Simulation summary

Compound, Symmetry, Case, Method, Remark, Calculated Eg [eV], experiment
rutile TiO2, P42/mnm, -, PBE0, -, 4.20, "band gap = 2.9 eV (rutile, indirect)"
CuHg(SeO3)2, P21/c, geometry optimized with r2SCAN, CAM-B3LYP, -, 7.03, -
β-K3AlF6, I4/m, -, B3LYP, -, 8.77, -
Cd4P2I3, Pbca, -, OFR2, -, 1.72, -
L21 Ru2VGe, -, -, HSE06+D3, -, 0.00, -
ZnSb2O6, P42/mnm, geometry optimized with r2SCAN, r²SCANh, -, 2.56, "band gap = 3.35 eV (powder, UV-vis diffuse reflectance)"
defect chalcopyrite HgIn2Te4, -, structure from r2SCAN with the rVV10 vdW correction, HSE06 with spin-orbit coupling, -, 0.99, "band gap = 0.86 eV (defect chalcopyrite (uncertain), 298 K)"
orthorhombic FeTe2, -, geometry optimized with r2SCAN, "r²SCAN's gap plus its shift to 300 K, by r²SCAN's harmonic phonons, and in part a learned potential's expansion of a structure that it relaxed and DFT didn't", -, 0.32, band gap = 0.92 eV (thermal gap)
BaCuB2O5, C2, -, r²SCANh, -, 3.10, -
LiSrAl3N4, P-1, -, PBE0, -, 4.83, optical gap = 4.7 eV
stannite Cu2ZnSnSe4, -, -, SCAN, -, 0.00, "Cu2ZnSnSe4 (kesterite, I-4): band gap = 1.0 eV (approximate value)"
ilmenite-type NiTiO3, -, r2SCAN+U relaxed structure, HSE06, -, 4.29, -
CdSb, Pbca, structure from r2SCAN with the rVV10 vdW correction, QSGW with the vertex, -, 0.45, "band gap = 0.45 eV (300 K, quoted from Ermanis and Miller)"
Pb4Ga4GeS12, P-421c, geometry optimized with r2SCAN, PBE0, -, 3.79, band gap = 2.35 eV (optical spectrum)
SmScO3, Pnma, -, PBE0, 4f levels left out, 7.02, "SmScO3 (Pnma): band gap = 5.55 eV (film, ellipsometry)"
bromellite (BeO), -, -, HSE06, -, 9.64, band gap = 10.6 eV (wurtzite)
Ba4B11O20F, Cmc21, -, vdW-DF-cx, -, 5.16, -
CeRu4P12, Im-3, -, BEEF-vdW, -, 0.17, "band gap = 0.09 eV (filled skutterudite, resistivity)"
Cs2SnP2Se6, P21/c, structure from r2SCAN with the rVV10 vdW correction, mTASK, -, 3.11, band gap = 2.06 eV (monoclinic)
seligmannite (PbCuAsS3), -, geometry optimized with r2SCAN, CAM-B3LYP, -, 4.24, band gap = 1.33 eV (295 K)
NaB3O5, P21/c, -, HSE06+D3, -, 7.16, -
monoclinic La2Ti2O7, -, geometry optimized with r2SCAN, DD-r²SCANH with spin-orbit coupling, -, 5.03, band gap = 3.8 eV (monoclinic perovskite)
HfB2O5, P21/c, -, vdW-DF2, -, 4.24, -
fersmite (CaNb2O6), -, geometry optimized with r2SCAN, "G0W0 from r²SCAN, plus r²SCAN's shift by spin-orbit coupling", -, 5.79, -